compound & space group & case & lab value & method & remark & result \\
\hline
tetragonal RuAl$_{3}$ & P4/nmm & - & - & HSE06 & doubtful: it includes the strain energy of another functional's geometry & ΔH$_{f}$ -0.55 eV/atom \\
HfSiCSn & P3m1 & on the lattice of GeSiCSn & - & SCAN+rVV10 & - & average DOS within approximately ±0.2 eV of the Fermi level 0.151 states/eV per atom; Fermi-surface average of v$_{F}$ 6.023 10⁵ m/s \\
AlN & Fm-3m & at 20 GPa & AlN (P63mc) at ambient pressure: volume 10.43 Å³/atom (diffraction) & r²SCAN & - & cell volume per atom 7.7 Å^3/atom \\
tetragonal Mg$_{2}$CoPtSb$_{2}$ & P-4m2 & - & - & HSE06 & - & calculated band gap 0.00 eV \\
tetragonal Nb$_{2}$MoCo & P4/mmm & uniaxial [001] strain of +1.2% & - & r²SCAN & - & average DOS within approximately ±0.2 eV of the Fermi level 0.603 states/eV per atom; Fermi-surface average of v$_{F}$ 3.904 10⁵ m/s; spin polarization around the Fermi energy 50.22 %; highest spin moment of any atom 1.609 μB; strain energy per atom 1.898 meV atom⁻¹; uniaxial tensile stress (negative in compression) 3.036 GPa \\
TaNb3Se8 & R3m & - & - & HSE06+D3(BJ) & - & cell volume per atom 20.4 Å^3/atom \\
rhombohedral InGa$_{4}$Al$_{3}$As$_{8}$ & R3m & - & - & PBEsol & without LO-TO splitting & maximum zone-center phonon frequency (no LO-TO splitting) 372 cm⁻¹ \\
In2AlNSb2 & P3m1 & at 2 GPa & - & r²SCAN & - & cell volume per atom 25.1 Å^3/atom \\